Task: estimate the PBEsol+SOC result for Nb2FeIr (P4/mmm).
Answer: electronic DOS in a window of about ±0.2 eV centered on the Fermi energy 1.171 states/eV per atom, max. atomic spin moment ms 1.270 μB and largest single-atom μ_orb (magnitude) 0.110 μB

Task: estimate the HSE06+D3(BJ) result for Cu2VTe3Se (#8) (remark: doubtful: it includes the strain energy of another functional's geometry).
Answer: ΔEf -0.14 eV per atom

Q: What does rev-vdW-DF2 give for GeBi2Te4 (#160) (ordered R3m structure with 30% unlike-atom pairs)?
A: The V/N is 32.5 Å^3/atom.
In experiments on GeBi2Te4 (R-3m), the volume is 29.61 Å³/atom (diffraction).

Task: estimate the MACE-MPA-0 (machine-learned potential) result for Al6SbAs5 (#146).
Answer: lowest zone-center optical phonon frequency (negative if imaginary) 78.62 cm⁻¹

Task: estimate the optPBE-vdW result for ScHfTi2N4 (P2/m).
Answer: electronic DOS in a window of about ±0.2 eV centered on the Fermi energy 0.389 states/eV per atom

Task: estimate the MS-B86bl result for TaPtSi (#63).
Answer: electronic DOS in a window of about ±0.2 eV centered on the Fermi energy 0.544 states/eV per atom and total-energy difference E − E_Pnma 168.7 meV/atom

Q: What does r2SCAN+rVV10 give for MgMn2C (#160)?
A: The electronic DOS in a window of about ±0.2 eV centered on the Fermi energy is 0.357 states/eV per atom, the mean Fermi speed is 3.273 10⁵ m/s, the spin polarization ratio near the Fermi energy is -46.11 % and the max. atomic spin moment ms is 2.592 μB.

Task: estimate the TM result for CoNb2Si2 (#12) (remark: doubtful: it includes the strain energy of another functional's geometry).
Answer: ΔEf -0.81 eV per atom

Task: estimate the GLLB-SC result for Ta2MoO8 (#35) (under 5 GPa pressure) (remark: doubtful).
Answer: electron effective mass 0.73 m0

Q: What does r2SCAN give for FeB-type MnB (#62) (under uniaxial strain of +1.5% in the [010] direction, other dimensions fixed)?
A: The electronic DOS in a window of about ±0.2 eV centered on the Fermi energy is 0.208 states/eV per atom, the spin polarization ratio near the Fermi energy is -4.31 % and the max. atomic spin moment ms is 2.179 μB.

Q: What does RPA@r2SCAN give for V2Pd (#65)?
A: The ΔEf is -0.10 eV per atom.

Task: estimate the MACE-MPA-0 (machine-learned potential) result for LaPtAsO (P4/nmm).
Answer: K0 87 GPa

Task: estimate the PET-OMat-S (machine-learned potential) result for Cr2Rh3 (#139).
Answer: elastic tensor component C11 82.49 GPa, elastic tensor component C12 320.3 GPa, elastic tensor component C13 144.2 GPa, elastic tensor component C33 267.6 GPa and elastic tensor component C44 100.8 GPa

Q: What does r2SCAN give for Sr2SnO4 (#138)?
A: The calculated band gap is 3.57 eV.
In the lab, Sr2SnO4 (Cmce) shows an optical gap of 4.6 eV (roughly, at an unstated temperature, by optical absorption).

Task: estimate the HSE06+D3 result for C11H24Cl6Ga2Te2 (#2) (under 1 GPa pressure).
Answer: V/N 12.1 Å^3/atom

Task: estimate the MACE-MPA-0 (machine-learned potential) result for Y2HfScZn12 (#187).
Answer: ΔEf -0.28 eV per atom